First-principles data

intermetallic CoAgAl (space group I4mm) was studied in MS2, where its density of states within about 0.2 eV of the Fermi level equals 0.439 states/eV per atom and its mean Fermi velocity equals 4.656 10⁵ m/s. Within DFT (PBEsol), Hf4N3 (space group I4/mmm) (-0.75% uniaxial strain along [001]) is found to have a density of states within about 0.2 eV of the Fermi level of 0.431 states/eV per atom, an energy relative to the unstrained cell of 0.975 meV/atom and a uniaxial stress, positive in tension of -2.860 GPa. TiMoN (space group I-4m2) (+1.6% biaxial strain in the (001) plane, other dimensions held) was studied in LAK, where its density of states within about 0.2 eV of the Fermi level equals 0.508 states/eV per atom. Within DFT (PBEsol), SnSiC2 (space group Pmm2) (on the lattice of GeSiC2) is found to have a density of states within about 0.2 eV of the Fermi level of 0.196 states/eV per atom and a mean Fermi velocity of 8.034 10⁵ m/s. SnSi3Ge4 (space group P3m1) (+1.5% shear strain between [0001] and [1-100]) was studied in r2SCAN meta-GGA, where its density of states within about 0.2 eV of the Fermi level equals 0.062 states/eV per atom, its energy relative to the unstrained cell equals 0.715 meV/atom and its shear stress equals 0.661 GPa. Within DFT-LDA, Ruddlesden-Popper Sr₂MoO₄ is found to have a density of states within about 0.2 eV of the Fermi level of 0.351 states/eV per atom. Within revPBE, the cadmium nickel silicide CdNi₂Si (space group P6₃/mmc) is found to have a density of states within about 0.2 eV of the Fermi level of 0.487 states/eV per atom. Within DFT (PBEsol), the iron nickel oxide FeNi₂O₃ (space group P3̄m1) (-0.8% (101̄0) biaxial strain) (remark: not the ground state) is found to have a density of states within about 0.2 eV of the Fermi level of 1.007 states/eV per atom, a spin polarisation near the Fermi level of -37.00 %, a largest spin moment on one atom of 3.489 μB, an energy relative to the unstrained cell of 0.686 meV/atom and a mean in-plane stress, positive in tension of -1.190 GPa. the bismuth titanium oxide BiTiO₃ (space group Pm3̄m) was studied in r2SCAN meta-GGA, where its density of states within about 0.2 eV of the Fermi level equals 0.464 states/eV per atom. Within DFT (PBE), Ni2Ge (space group P63/mmc) (+1% biaxial strain in the (0001) plane) is found to have a density of states within about 0.2 eV of the Fermi level of 0.638 states/eV per atom, an energy relative to the unstrained cell of 2.629 meV/atom and a mean in-plane stress, positive in tension of 3.840 GPa. Within DFT (PBEsol), L12 TaIr₃ (space group Pm3̄m) (+1.5% (001) biaxial strain) is found to have a density of states within about 0.2 eV of the Fermi level of 0.377 states/eV per atom, a mean Fermi velocity of 5.989 10⁵ m/s, an energy relative to the unstrained cell of 11.83 meV/atom and a mean in-plane stress, positive in tension of 8.593 GPa. the hafnium niobium nitride Hf₂NbN₃ (space group I4/mmm) (-1.2% uniaxial strain parallel to [001]) was studied in DFT (PBEsol), where its density of states within about 0.2 eV of the Fermi level equals 0.349 states/eV per atom, its energy relative to the unstrained cell equals 3.141 meV/atom and its uniaxial stress, positive in tension equals -7.655 GPa. Within DFT-LDA, the hafnium tantalum carbide HfTaC₂ (space group P4/mmm) is found to have a density of states within about 0.2 eV of the Fermi level of 0.267 states/eV per atom and a mean Fermi velocity of 7.987 10⁵ m/s. intermetallic Fe₇Ni (space group Im3̄m) (+3% uniaxial strain parallel to [110]) was studied in DFT (PBE) (remark: doubtful), where its density of states within about 0.2 eV of the Fermi level equals 0.938 states/eV per atom. intermetallic Mn₂FeNi (space group P4mm) was studied in revPBE (remark: doubtful), where its density of states within about 0.2 eV of the Fermi level equals 1.074 states/eV per atom, its mean Fermi velocity equals 3.081 10⁵ m/s, its spin polarisation near the Fermi level equals 19.79 % and its largest spin moment on one atom equals 1.895 μB. the lead silicide Pb₃Si (space group P4̄m2) was studied in DFT-LDA, where its density of states within about 0.2 eV of the Fermi level equals 0.231 states/eV per atom and its mean Fermi velocity equals 6.619 10⁵ m/s. Within optB88-vdW, GeSSe (space group P2/m) is found to have a density of states within about 0.2 eV of the Fermi level of 0.165 states/eV per atom, a shear modulus (Hill average) of 19.68 GPa, a Young's modulus (Hill average) of 50.68 GPa and a Poisson's ratio (Hill average) of 0.288. the magnesium ruthenium phosphide MgRuP₂ (space group R3m) was studied in DFT-LDA, where its density of states within about 0.2 eV of the Fermi level equals 0.815 states/eV per atom and its mean Fermi velocity equals 3.609 10⁵ m/s. In the lab, Sr2MnMoO6 (P21/c) at ambient pressure shows an ordered moment of 4.17 μB (for Mn, 1.8 K, neutron powder diffraction). Sr2MnMoO6 (space group Fm-3m) (at 2 GPa) was studied in optB88-vdW (remark: doubtful), where its density of states within about 0.2 eV of the Fermi level equals 0.238 states/eV per atom, its spin polarisation near the Fermi level equals -94.31 % and its largest spin moment on one atom equals 1.696 μB. the tungsten niobium molybdenum carbide WNb₃Mo₂C₃ (space group P3m1) was studied in r2SCAN meta-GGA, where its density of states within about 0.2 eV of the Fermi level equals 0.353 states/eV per atom. intermetallic LiCaGa (space group P6̄m2) (-2.4% (0001) biaxial strain) was studied in r2SCAN meta-GGA (remark: doubtful), where its density of states within about 0.2 eV of the Fermi level equals 0.854 states/eV per atom and its energy relative to the unstrained cell equals 7.470 meV/atom. Within r2SCAN meta-GGA, the zirconium ruthenium silicide ZrRuSi (space group P6̄2m) (+1% (112̄0) biaxial strain) is found to have a density of states within about 0.2 eV of the Fermi level of 0.422 states/eV per atom, an energy relative to the unstrained cell of 3.452 meV/atom and a mean in-plane stress, positive in tension of 3.533 GPa. Within DFT (PBEsol), intermetallic TiReFeCo (space group P4mm) is found to have a density of states within about 0.2 eV of the Fermi level of 1.256 states/eV per atom, a mean Fermi velocity of 1.889 10⁵ m/s, a spin polarisation near the Fermi level of -26.36 % and a largest spin moment on one atom of 1.620 μB. Within PBE+SOC, γ-MoC (space group P6̄m2) is found to have a density of states within about 0.2 eV of the Fermi level of 0.218 states/eV per atom and a mean Fermi velocity of 5.468 10⁵ m/s.